Computed values

| Compound | Symmetry | System | Theory | Volume [Å³/atom] | lab value |
|---|---|---|---|---|---|
| Th₃GeO₄ | R3̄m | - | r2SCAN | 17.9 | - |
| Ca₄Bi₂O₉ | P6₃/m | - | r2SCAN | 16.0 | - |
| Cs₃NaGe₉ | P4 | - | r2SCAN | 39.9 | - |
| iron monoaluminide | P4/mmm | - | r2SCAN | 12.6 | FeAl (Pm-3m): volume 12.32 Å³/atom (diffraction) |
| Hf₂FeCoSb₂ | P4̄m2 | - | r2SCAN | 18.7 | - |
| Hf₃SiC₂ | P6₃/mmc | - | r2SCAN | 14.5 | - |
| Ba₂BN₂F | Pnma | - | r2SCAN | 19.5 | - |
| Ti₃Si | Pnma | - | r2SCAN | 16.5 | - |
| Ga₄Ti₃O₁₂ | C2/m | - | r2SCAN | 10.9 | - |
| Ti3In | I4/mmm | no spin | r2SCAN | 18.0 | - |
| SrAlGeN3 | P21 | - | r2SCAN | 13.2 | - |
| Zr₃ZnO | Pm3̄m | - | r2SCAN | 17.2 | - |
| KNaFeAlO₄ | P4₁ | - | r2SCAN+U | 14.4 | - |
| NiTi₂Te₆ | P3̄m1 | - | r2SCAN | 27.0 | - |
| YBiHf₂O₈ | P1̄ | - | PBEsol | 12.7 | - |
| HfTi3O | Pm-3m | - | PBEsol | 14.6 | - |
| Zr₆CuSn₂ | P6̄2m | - | r2SCAN+rVV10 | 21.6 | - |
| Ta5(NH2)N8 | C2/m | - | r2SCAN | 11.7 | - |
| NaSi2N3 | P31 | - | r2SCAN | 10.5 | NaSi2N3 (Cmc21): volume 10.59 Å³/atom (293 K, diffraction) |
| Fe₅Co₂B₂ | I4₁/amd | - | r2SCAN | 10.1 | - |
| PaAl₃ | P6₃/mmc | - | PBEsol | 19.1 | - |
| Mg₂ZrN₂ | P3̄m1 | - | vdW-DF-cx | 13.6 | - |
| W₆RuC₇ | P6̄m2 | - | r2SCAN | 10.3 | - |
| CoNiSi4 | R-3m | - | r2SCAN | 12.7 | - |
| NaCuSi₃S₇ | P3₁ | - | r2SCAN | 21.3 | - |
| Mn₅FeCo₂Ni₄ | P4/mmm | - | r2SCAN | 12.1 | - |
| Ti₂Ta₅V₂Ge₃C₆ | P6₃/mmc | - | r2SCAN | 12.4 | - |
| strontium zinc oxide | Pnma | - | r2SCAN | 13.8 | volume 13.90 Å³/atom (diffraction) |
| ordered Hg₀.₈₇₅Cd₀.₁₂₅Ga₂O₄ | P4̄3m | - | r2SCAN | 11.7 | - |
| ditantalum silicide | P6₂22 | - | r2SCAN | 16.0 | - |
| ScInTeO₆ | P321 | - | r2SCAN+rVV10 | 12.0 | - |
| Fe₆Si₂N | I4/mmm | - | r2SCAN | 10.9 | - |